We ran GW (G₀W₀@PBE) on cubic perovskite PbSnO3 (space group Pm-3m) (at 9 GPa) and found that its computed band gap E_g is 3.41 eV. As measured, PbSnO3 (Fd-3m) at ambient pressure has a band gap of 2.8 eV (powder, UV-vis diffuse reflectance).
We ran HSE on chalcopyrite CdSnAs2 (space group I-42d) and found that its computed band gap E_g is 0.23 eV. In experiments on it, the band gap is 0.26 eV (chalcopyrite, 298 K).
When Ga3P2As (space group P3m1, #156) is calculated with GGA-PBEsol, the computed band gap E_g is 1.19 eV.
We ran DFT-LDA on ordered Ge0.5Si0.5O2 (space group Cmmm, #65) (ε_biax = -2% in the (001) plane) and found that its computed band gap E_g is 3.16 eV.
We ran GGA-PBEsol on tetragonal WO3 (space group P4/ncc) (-1.5% uniaxial strain along [110]) and found that its computed band gap E_g is 1.07 eV. Measurements on unstrained WO3 (P21/c) find a band gap of 2.7 eV (indirect).
We ran r2SCANh on Zn3SSeTe (space group P3m1, #156) (ε_biax = -1.5% in the (0001) plane) and found that its computed band gap E_g is 1.42 eV.
We ran LDA (VWN) on the Mn-Co compound MnCo (space group P-6m2, #187) (+1.5% [0001] uniaxial strain) and found that its computed band gap E_g is 0.00 eV.
When B2S2Te (space group I41md) (at 1.5 GPa) is calculated with HSE06@PBE, the computed band gap E_g is 2.72 eV.
We ran GGA-PBE on Hf4RuN5 (space group I4/mmm) and found that its computed band gap E_g is 0.00 eV.
We ran mBJ on the gallium phosphide GaP and found that its computed band gap E_g is 2.44 eV. Measurements on GaP (F-43m) find a band gap of 2.26 eV (approximate).
We ran DFT-LDA on a sheet of CoC2N2S2 and found that its computed band gap E_g is 0.00 eV.
When Al3PAs2 (space group I-4m2, #119) is calculated with r2SCAN0, the computed band gap E_g is 3.02 eV.
We ran HSE06@PBE on the barium zirconium sulfide BaZrS3 (space group P3m1, #156) and found that its computed band gap E_g is 2.28 eV. Experimentally, BaZrS3 (distorted perovskite, Pnma) has a band gap of 1.85 eV (ceramic, optical measurement).
We ran rev-vdW-DF2 on paraelectric LiNbO3 and found that its computed band gap E_g is 2.49 eV. Experimentally, LiNbO3 (R3c) has an optical gap of 3.81 eV (optical absorption).
When KNaH2Te2 (space group Pm, #6) (+3.6% [010] uniaxial strain, lateral dimensions fixed) is calculated with GLLB-SC, the computed band gap E_g is 4.47 eV.
When pilsenite (Bi4Te3) is calculated with r2SCAN+rVV10+SOC, the computed band gap E_g is 0.00 eV.
When ordered Sn0.5Ge2.5N4 (space group R-3m, #166) is calculated with PBE0, the computed band gap E_g is 3.64 eV.
We ran HSE on a sheet of zirconium platinum selenide ZrPtSe4 and found that its computed band gap E_g is 0.69 eV.
We ran r²SCAN on Nb (pressurized to 15 GPa) and found that its computed band gap E_g is 0.00 eV. In the lab, Nb (Im-3m) at ambient pressure shows a band gap of 0 eV (a metal, no gap).
When Y2GeSiO7 (space group Cm, #8) (constrained to the La2GeSiO7 lattice) is calculated with HSE06@PBE, the computed band gap E_g is 5.39 eV.
When the Ag-Cu-Zn compound AgCuZn2 (space group P4/mmm, #123) (+4.5% [110] uniaxial strain) is calculated with GGA-PBE, the computed band gap E_g is 0.00 eV.
We ran GGA-PBEsol on AsB3O6 (space group C2) and found that its computed band gap E_g is 4.61 eV.
We ran r2SCANh on the scandium indium nitride Sc2InN3 (space group P-3m1, #164) (pressurized to 4.5 GPa) and found that its computed band gap E_g is 2.10 eV.
When the Cu-Zn compound CuZn (space group R-3m, #166) (ε_biax = +1.5% in the (0001) plane) is calculated with GGA-PBEsol, the computed band gap E_g is 0.00 eV. As measured, unstrained CuZn (Pm-3m) has a band gap of 0 eV (metallic, no gap).